formula, symmetry, system, method, remark, highest Γ-point phonon frequency [cm^-1], lab value
L12 PtCu3, -, -0.75% equibiaxial strain in (111), MEAM (force field), without LO-TO splitting, 207, -
TiNbRu2, P4/mmm, -, SevenNet-l3i5 (machine-learned potential), without LO-TO splitting, 240, -
Mo1 N3 Ta2, P-62m, -, MACE-MPA-0 (machine-learned potential), without LO-TO splitting, 437, -
Ga2 Y1, P6/mmm, "biaxially strained by -2.25% in the (11-20) plane, cell otherwise fixed", PET-OMAD-S (machine-learned potential), without LO-TO splitting, 294, -
fluorite-type SrCl2, Fm-3m, -, GGA-PBEsol, without LO-TO splitting, 181, -
zinc-blende ZnSe, -, external pressure of 3 GPa, GGA-PBE, without LO-TO splitting, 212, "ZnSe (zinc blende, F-43m) at ambient pressure: highest zone-centre phonon 205 cm⁻¹ (powder, 300 K, Raman scattering)"
fluorite-type CoSi2, Fm-3m, +1.5% uniaxial strain along [001], PET-MAD-S 1.6 (machine-learned potential), without LO-TO splitting, 315, -
rock-salt TiC, Fm-3m, +0.8% biaxial strain in the (110) plane, PET-OMAD-S (machine-learned potential), without LO-TO splitting, 518, -
delafossite CuInO2, -, -, PET-OMAD-S (machine-learned potential), without LO-TO splitting, 651, "highest zone-centre phonon 678 cm⁻¹ (3-layer polytype, powder, Raman)"
Ga2 N3 Y1, I-4m2, -, PET-OMAD-S (machine-learned potential), without LO-TO splitting, 637, -
rock-salt ScN, Fm-3m, -, SevenNet-l3i5 (machine-learned potential), without LO-TO splitting, 303, "ScN (Fm-3m): highest zone-centre phonon 340.7 cm⁻¹ (film, spectroscopic ellipsometry)"
Li2CuSn, F-43m, -, PET-OMAD-S (machine-learned potential), without LO-TO splitting, 381, -
alpha-Hf, -, -, GGA-PBE, without LO-TO splitting, 97, -
Al1 In2 N3, P-3m1, -, PET-OMAD-S (machine-learned potential), without LO-TO splitting, 591, -
YGaN2, P-4m2, -, PET-MAD-S 1.6 (machine-learned potential), without LO-TO splitting, 615, -
Mg1 Sb2, I4/mcm, -, r²SCAN, without LO-TO splitting, 256, -